| Formula | Symmetry | System | Functional | Remark | Result | expt. |
|---|---|---|---|---|---|---|
| β-gallium(II) selenide | P6$_3$/mmc | sheet, 3-layer-thick film | PBE+D3(BJ) | - | avg. NN distance r$_{NN}$ 2.460 Å; thickness d from the bottommost to the topmost atom 20.76 Å; mean interlayer d-spacing 7.977 Å | - |
| GaS (gallium monosulfide) | - | antimony at the sulfur position in a sheet, 1 out of 18 | DFT (PBE) | - | total spin magnetic moment of the cell 1 μB; highest spin magnetic moment among all atomic sites 0.156 μB | - |
| CuCo (100) surface | C2/m | thickness t = 4.0 Å | vdW-DF-cx | - | work function 4.82 eV | - |
| SnSe$_2$ (tin(IV) selenide) | I$\bar{4}$2d | (110) slab, thickness t = 8.2 Å | r2SCAN+rVV10 | - | IP 6.20 eV | - |
| AlCu$_2$Au (110) surface | Pmmm | thickness t = 6.6 Å | DFT (PBEsol) | - | work function 4.87 eV | - |
| Cr2O3 | R-3c | - | DFT-LDA | - | calculated widest DOS gap near the Fermi level E$_F$ 1.329 eV; calculated highest occupied to lowest unoccupied eigenvalue gap 1.329 eV | band gap 3.5 eV (eskolaite) |
| CdCl$_2$ (cadmium(II) chloride) | R$\bar{3}$m | - | rev-vdW-DF2 | - | ΔE$_f$ -1.23 eV per atom | formation enthalpy -93 kcal/mol (291 K) |
| BaSeS3 | P21/m | (001) surface, 13.6 Å film | PBEsol+D3(BJ) | doubtful: it includes the strain energy of another functional's geometry | E$_{surf}$ 0.42 J/m² | - |
| NaBiSn2O6 | R3 | neutral Sn vacancy (site 1 of 2), 30-atom cell | PBE0@PBE | - | calculated highest occupied to lowest unoccupied eigenvalue gap 2.066 eV | - |
| MoSSe | P6$_3$mc | sheet, 2-layer-thick film | HSE06@PBE | - | calculated VBM–CBM gap 1.38 eV | MoSSe (P3m1): optical gap 1.68 eV (film, 1 layer, photoluminescence) |
| Ga$_3$In$_2$As$_3$Sb$_2$ | Cm | neutral vacancy on the arsenic sublattice (site 3 of 3), 30-atom supercell, elemental reference states | WC | doubtful: it includes the strain energy of another functional's geometry | energy of formation 1.43 eV | - |
| GaP (gallium(III) phosphide) | - | (110) film, ≈10 Å thick, P → Sb substitution at the outermost P sites | r2SCAN meta-GGA | - | IP 4.25 eV | - |